Calculated properties

With PBE, we obtain for MnP-type NiSi (Pnma) a volume of 12.2 Å³ per atom. Measurements on NiSi (Pnma) find a volume of 12.10 Å³/atom (diffraction).

With PBEsol, we obtain for W2MoSi6 (Fmmm) a volume of 13.3 Å³ per atom.

Calculations on HfZrN2O (Cm) with r2SCAN yield a volume of 12.0 Å³ per atom.

With SevenNet-l3i5 (machine-learned potential), we obtain for CuPtS₂ (#123) a volume of 15.9 Å³ per atom.

Calculations on germanium-I with PET-OMAD-S (machine-learned potential) yield a volume of 22.8 Å³ per atom. Experimentally, Ge (Fd-3m) has a volume of 22.64 Å³/atom (298 K, diffraction).

Calculations on Hf₃ZrO₈ (#25) with PBE yield a volume of 20.7 Å³ per atom.

Calculations on GaAlPAs (P3m1) with PBEsol yield a volume of 21.5 Å³ per atom.

With PET-OMat-S+D3(BJ) (machine-learned potential), we obtain for B4SbP3 (P-43m) a volume of 12.8 Å³ per atom.

With PBE+D3(BJ), we obtain for AuAg (#123) a volume of 17.0 Å³ per atom.

With PBE, we obtain for BaAl2B2O7 (R32) a volume of 15.2 Å³ per atom.

With PET-OMat-S (machine-learned potential), we obtain for In2AlGa5 (Fmmm) (remark: doubtful: it relaxed to a cell whose proportions differ from the given one's by over 8%) a volume of 20.9 Å³ per atom.

With PET-OMAD-S (machine-learned potential), we obtain for MoWSi₂ (#164) a volume of 14.6 Å³ per atom.